Calculated properties

Task: estimate the DFT (PBEsol) result for FeNiO2 [P4/mmm, tetragonal] ((001)-plane biaxial strain: -1.5%).
Answer: cell volume per atom 9.2 Å³ per atom

Task: estimate the AM05 result for SiGe2 [P-6m2, hexagonal].
Answer: formation energy from the elements 0.03 eV atom⁻¹

Task: estimate the rev-vdW-DF2 result for PbWS2Te2 [P3m1].
Answer: length of lattice vector a 3.276 Å, unit-cell edge length c 15.56 Å, theoretical density 8.157 g/cm3 and avg. NN distance r_NN 2.858 Å

Q: What does r2SCAN meta-GGA give for cubic zirconium mononitride ((001)-plane biaxial strain: -3%)?
A: The min. optical phonon freq. at Γ (imag. as negative) is 452.2 cm-1.

Task: estimate the DFT (PBE) result for GeSiC2 [P63mc, hexagonal] (at the lattice parameters of TiSiC2).
Answer: min. optical phonon freq. at Γ (imag. as negative) 125.4 cm-1, average electronic part of the relative permittivity 7.744, long-wavelength refractive index n_∞ averaged over polarisation directions 2.783 and double refraction (n_e − n_o) 0.027

Task: estimate the PET-OMat-S (machine-learned potential) result for Ca2LaTaO6 [I4/m, tetragonal].
Answer: min. optical phonon freq. at Γ (imag. as negative) -194.4 cm-1

Task: estimate the r2SCAN meta-GGA result for rutile GeO2 [P42/mnm].
Answer: computed band gap 1.77 eV
Experimentally, it has a band gap of 4.68 eV (rutile, 10 K, optical absorption).

Q: What does DFT (PBEsol) give for corundum-type gallia ((0001)-plane biaxial strain: +2.4%)?
A: The strain-induced change in total energy is 15.45 meV/atom and the average in-plane stress (σ_xx + σ_yy)/2 (tensile > 0) is 10.31 GPa.

Task: estimate the DFT (PBE) result for Ru3Co2Al5 [P2/m, monoclinic].
Answer: formation energy from the elements -0.63 eV atom⁻¹

Q: What does DFT (PBE) give for CrMoCN [P-6m2, hexagonal]?
A: The DOS near E_F (about ±0.2 eV) is 0.375 states/eV per atom.

Q: What does DFT (PBE) give for zirconium nitride bromide [Cmmm, orthorhombic] (at 6 gigapascals)?
A: The computed band gap is 0.00 eV.

Task: estimate the DFT (PBEsol) result for HfVO4 [P4/mmm, tetragonal] (at 9 gigapascals).
Answer: dilatation ΔV/V -3.068 %

Task: estimate the MACE-MPA-0 (machine-learned potential) result for In2Ga2AlAs5 [F222, orthorhombic] (Imm2 ordering, 0% unlike pairs).
Answer: relative energy taking the Imm2 atomic ordering with 40% unlike-species pairs as zero -3.422 meV/atom

Task: estimate the DFT (PBE) result for La2YAlO6 [Pm, monoclinic].
Answer: mean bond length between the Al site and its 5 nearest neighbours 1.933 Å

Q: What does vdW-DF2 give for double perovskite MgLa2TiO6 (at 9 gigapascals)?
A: The average electron effective mass is 2.12 mₑ.

Task: estimate the DFT-LDA result for MgZnTe2 [Pmn21] (remark: doubtful: it includes the strain energy of another functional's geometry).
Answer: formation energy from the elements -0.59 eV atom⁻¹